Calculated properties

When a sheet of Ni2PClBr2 (+1.5% uniaxial strain in its plane, at right angles to a shortest lattice vector) is calculated with RPBE (remark: doubtful), the E(ε) − E(0) is 0.724 meV/atom. We ran HSE06@PBE on NaIO2Cl2 in Cmcm and found that its calculated Eg is 4.10 eV. When Ge3Si3N8 in Cc (+2% biaxial strain in the (001) plane) is calculated with PBEsol, the longest center-to-vertex distance in the N coordination polyhedron is 1.889 Å and the ε⊥ (normal to the (001) plane) is -1.155 %. We ran EAM (force field) on PtCu3Al in R3m and found that its min. optical phonon freq. at Γ (imag. as negative) is 46.44 1/cm. When SnGeO4 in P-3m1 (+1% biaxial strain in the (0001) plane) is calculated with rVV10, the lattice parameter a is 3.145 Å, the crystallographic density Dx is 5.553 g/cm3, the average nearest-neighbor distance ⟨dNN⟩ is 2.069 Å, the shortest Sn–X distance (X in the first shell) is 2.106 Å, the longest center-to-vertex distance in the Sn coordination polyhedron is 2.106 Å and the ε⊥ (normal to the (0001) plane) is -0.832 %. When Sc3Ga2N5 in C2/m (-2.25% biaxial strain in the (100) plane) is calculated with PBEsol, the longest center-to-vertex distance in the Sc coordination polyhedron is 2.252 Å and the ε⊥ (normal to the (100) plane) is 1.514 %. When TiSiO4 in P-421m is calculated with LAK, the electron effective mass is 2.45 m_0. We ran r2SCAN on rocksalt SrS in Fm-3m (at 3 GPa) and found that its electron effective mass is 0.40 m_0. When LaScO3 in P3m1 is calculated with PBE, the calculated lowest direct band-gap energy E_dir is 3.824 eV. Experiment gives LaScO3 (Pnma) a band gap of 6.0 eV (onset of optical conductivity). We ran PET-MAD-S 1.6 (machine-learned potential) on Sc3In2N5 in R-3m (-3% biaxial strain in the (0001) plane) and found that its volume per atom is 11.3 Å³/atom. We ran PET-OMAD-S (machine-learned potential) on Ti5Nb in Pmm2 (-1% biaxial strain in the (001) plane) and found that its E(ε) − E(0) is 2.204 meV/atom and its mean biaxial stress (tension positive) is -2.180 GPa. When WMoTe4 in Pmmn (-0.75% uniaxial strain along [001]) is calculated with PBE (remark: doubtful), the electron effective mass is 0.54 m_0. When HfTi3O8 in P-4m2 (on the lattice of HfZr3O8) is calculated with PBEsol, the min. optical phonon freq. at Γ (imag. as negative) is -163.9 1/cm and the mean high-frequency relative permittivity is 7.800. When Tl2Ba2CuO6 in I4/mmm is calculated with PBE, the lattice parameter a is 3.907 Å, the c lattice constant is 23.85 Å, the crystallographic density Dx is 7.690 g/cm3, the average nearest-neighbor distance ⟨dNN⟩ is 2.144 Å, the shortest Cu–X distance (X in the first shell) is 1.954 Å and the longest center-to-vertex distance in the Cu coordination polyhedron is 1.954 Å. When it is measured, a = 3.864, c = 23.139 Å (tetragonal) and the density is 8.06 g/cm³. We ran PBE on Si9Ge3N16 in P1 (-1.5% biaxial strain in the (100) plane, other dimensions held) and found that its E(ε) − E(0) is 7.980 meV/atom and its mean biaxial stress (tension positive) is -7.802 GPa. When SnSiO4 in C2 is calculated with MACE-MPA-0 (machine-learned potential), the volume per atom is 18.6 Å³/atom. When wurtzite CdO in P63mc is calculated with HSE06+D3(BJ), the calculated Eg is 1.12 eV. Experimentally, CdO (Fm-3m) has an optical gap of 2.1 eV (mostly optical data, may exceed electronic gap). We ran GLLB-SC on HfSnS4 in P-3m1 (at 1 GPa) and found that its calculated Eg is 1.67 eV. When Ge2Sb2Te5 in P-1 is calculated with r2SCAN+rVV10, the calculated Eg is 0.00 eV. In the lab, Ge2Sb2Te5 (hexagonal) shows an optical gap of 0.5 eV (indirect, r = 2, approximate, Tauc plot). When AlMn in P4/mmm is calculated with r2SCAN (remark: not the ground state; doubtful: it relaxed to a cell whose proportions differ from the given one's by over 8%), the magnetic moment is 0.00 Bohr magnetons per atom. When GeSi5N8 in R-3m is calculated with r2SCAN, the electron effective mass is 0.34 m_0. We ran LDA on SiGe3 in Cmcm and found that its formation energy is 0.02 eV/atom. We ran LDA on CuP2VSe6 in C2 (remark: doubtful: the average over energy may be far from the value at the Fermi level itself, and can even change the other way) and found that its average DOS within approximately ±0.2 eV of the Fermi level is 0.494 states/eV per atom. When BaGd in Pm-3m (-1% biaxial strain in the (001) plane) is calculated with r2SCAN, the magnetic moment is 4.01 Bohr magnetons per atom.